| Compound | Symmetry | Case | Method | Calculated bandgap energy [eV] | experiment |
|---|---|---|---|---|---|
| Cs2Na2Sb2O5 | Cm | under biaxial strain of +2% in the (010) plane | HSE06@PBE | 3.7 | - |
| zinc blende AlP | - | - | HSE | 2.3 | band gap = 2.45 eV (300 K, indirect absorption edge) |
| InBPAs | R3m | under an applied pressure of 7.5 GPa | GGA-PBE | 0.0 | - |
| Cu2AsBr | P3m1 | -1.5% uniaxial strain parallel to [11-20] | GGA-PBE | 0.0 | - |
| CdSnGe2O7 | C2 | - | LAK | 2.8 | - |
| 10H-ZnS | P63mc | under biaxial strain of -1.6% in the (0001) plane | TASK | 3.9 | ZnS (phase not stated): band gap = 3.8 eV (n-type) |
| α-MoO3 | Pnma | - | r2SCANh | 2.9 | band gap = 3.2 eV (orthorhombic alpha-MoO3) |
| Ti2Ta2Si3Ge | Pmm2 | +3.6% biaxial strain in (001), no Poisson relaxation | GGA-PBEsol | 0.0 | - |
| Ba2ZrTiO6 | Amm2 | under biaxial strain of -3% in the (001) plane | GLLB-SC | 5.2 | unstrained Ba2ZrTiO6 (alloy, Pm-3m): band gap = 3.3 eV (diffuse reflectance) |
| Ga2TeSe | P-6m2 | - | HSE | 0.9 | GaTe0.5Se0.5 (alloy, monoclinic, C2/m): band gap = 1.8 eV (nanostructure, photoluminescence) |
| Mo2SSe3 | P-3m1 | P-3m1 order with 5% unlike pairs | HSE06@PBE | 0.9 | - |
| Ta2Nb3VN6 | P3m1 | P3m1 order with 10% unlike pairs | r2SCAN+rVV10 | 0.0 | - |
| LaBiFe2O6 | R3 | +1.6% biaxial strain in the (0001) plane | GGA-PBEsol | 0.0 | unstrained LaBiFe2O6 (orthorhombic perovskite, Pnma): band gap = 2.17 eV (ceramic, UV-Vis-NIR diffuse reflectance) |
| Li2O | Pn-3m | - | HSE | 4.1 | Li2O (Fm-3m): band gap = 8.0 eV (single crystal) |
| CaHfNi2C2 | P-4m2 | under biaxial strain of -1% in the (001) plane | AM05 | 0.0 | - |
| Ba2ZrPbO6 | Fm-3m | at 5 GPa | B3LYP | 4.3 | - |
| Y3Sc5N8 | Cmm2 | - | PW91 | 0.0 | - |
| WTiO4 | Cmmm | +2.4% uniaxial strain parallel to [100] | LDA | 0.0 | - |
| Sr3Ni2O5 | Immm | +2.4% biaxial strain in the (100) plane, other dimensions held | vdW-DF2 | 0.0 | - |
| CuPb2Sn2 | Ccc2 | - | r²SCAN | 0.0 | - |
| MgB2Cl8 | P-3m1 | same cell size and shape as MgB2Br8 | optB88-vdW | 2.9 | - |
| Sc2In2GaN5 | Cm | +4.5% [100]/[010] shear strain | r²SCAN | 2.1 | - |
| cubic Rb2S | - | - | LDA | 2.0 | - |
| h-BN | - | -2.4% uniaxial deformation along [1-100], cell otherwise fixed | HSE06@PBE | 4.9 | unstrained BN (hexagonal (α-BN), P63/mmc): band gap = 6.0 eV (approximate) |